First-principles data

[LAK] Ba2Y2LiAg3 (I4mm): theoretical energy band gap = 0.00 eV
[r²SCAN+D3(BJ)] lithium niobate-type ZnGeO3, uniaxial [11-20] strain of -2%: mean high-frequency relative permittivity = 4.258, directionally averaged long-wavelength refractive index = 2.063
[r²SCAN] PdPt intermetallic (C2/m): Pt-site bond length averaged over the 12 nearest neighbours = 2.771 Å
[HSE06] Nb5CN4 (P-6m2): theoretical energy band gap = 0.00 eV
[r²SCAN+D3(BJ)] ZnCdO2 (P-4m2): ΔE_mix vs. F-43m ZnO and F-43m CdO = 22.86 meV/atom
[PBEsol] Ge1 Mo1 O2 (R-3m): formation energy = -1.32 eV per atom
[PBEsol] V5Pd (Cmmm): electronic DOS in a window of about ±0.2 eV centered on the Fermi energy = 0.899 states/eV per atom, polycrystalline shear modulus in the Voigt-Reuss-Hill approximation = 79.84 GPa, E_Hill = 212.2 GPa, isotropic Poisson ratio (VRH) = 0.329, longitudinal wave velocity of the polycrystalline aggregate = 6.419 km/s, transverse wave speed cT in a polycrystalline solid = 3.241 km/s
[r²SCAN] F6 Ge1 Li1 Na1 (P312): min. optical phonon freq. at Γ (imag. as negative) = 124.5 cm^-1, mean high-frequency relative permittivity = 1.911, directionally averaged long-wavelength refractive index = 1.383, ne − no = -0.023
[HSE06] TaTiN2 (tantalum titanium nitride) (P31m): formation energy = -1.42 eV per atom
[LDA] Sc2InN3 (scandium indium nitride) (I4/mmm), +0.75% isotropic strain within the (001) plane: volume = 11.5 Å3/atom
[r²SCAN+rVV10] HfZrPt2Se4Te4 (C2/m): volume = 25.4 Å3/atom
[HSEsol] C15 NbCr2: electronic DOS in a window of about ±0.2 eV centered on the Fermi energy = 0.601 states/eV per atom
[PBEsol] Cd1 Hg2 S2 Te2 Zn1 (Amm2): polycrystalline shear modulus in the Voigt-Reuss-Hill approximation = 15.73 GPa, E_Hill = 42.80 GPa, maximum zone-centre phonon frequency ω_max of the modelled cell = 260.0 cm^-1, ΔE_mix vs. Amm2 CdHg2ZnTe4 and Amm2 CdHg2ZnS4 = 41.62 meV/atom, isotropic Poisson ratio (VRH) = 0.361, longitudinal wave velocity of the polycrystalline aggregate = 3.286 km/s
[PBEsol] FrK2TaO4 (francium potassium tantalum oxide) (I-42m): C13 = 25.12 GPa, C33 = 32.62 GPa, C44 = 10.77 GPa, isotropic Poisson ratio (VRH) = 0.351, longitudinal wave velocity of the polycrystalline aggregate = 2.970 km/s, transverse wave speed cT in a polycrystalline solid = 1.422 km/s
[AM05] Au3 Bi2 Cs1 K1 Na1 (R3m): electron effective mass m* = 0.10 m0
[RPA@PBEsol] W3Mn intermetallic (Fm-3m) (remark: doubtful: it includes the strain energy of another functional's geometry): formation energy = 0.14 eV per atom
[PBEsol+DMFT] VTa (Cmmm): maximum long-time d-shell magnetic moment in the paramagnetic phase = 0.508 μB, instantaneous d-shell moment (maximum over sites) = 1.950 μB, quasiparticle mass enhancement = 1.347
[PET-OMat-S (machine-learned potential)] Ca2Ge (Fm-3m), +0.75% biaxial strain in the (001) plane: volume = 31.6 Å3/atom; vs experiment: unstrained Ca2Ge (P63mc): volume 31.39 Å³/atom (diffraction)
[vdW-DF3-opt2] Br2 F4 Rb2 Te1 (I4/mmm): Debye temperature ΘD from the average sound velocity = 109.4 K
[LDA] B1 N1 (P-6m2), uniaxial [0001] strain of +1%: total energy per atom referenced to zero strain = -0.009 meV/atom, axial stress under uniaxial loading (tensile positive) = 0.287 GPa
[HSE06] Ag2 Ge1 S3 (Cc), -0.5% isotropic strain within the (010) plane: volume = 22.4 Å3/atom; vs experiment: unstrained Ag2 Ge1 S3 (Cmc21): volume 22.06 Å³/atom (diffraction)
[LDA] ScAgSe2 (P-421m): min. optical phonon freq. at Γ (imag. as negative) = 52.31 cm^-1
[r²SCAN] C2 Ge1 Si1 (R3m), uniaxial [0001] strain of +1% (remark: without LO-TO splitting): ω_max(Γ) = 885 cm^-1
[HISS] MgScCuSn intermetallic (F-43m) (remark: without LO-TO splitting): ω_max(Γ) = 226 cm^-1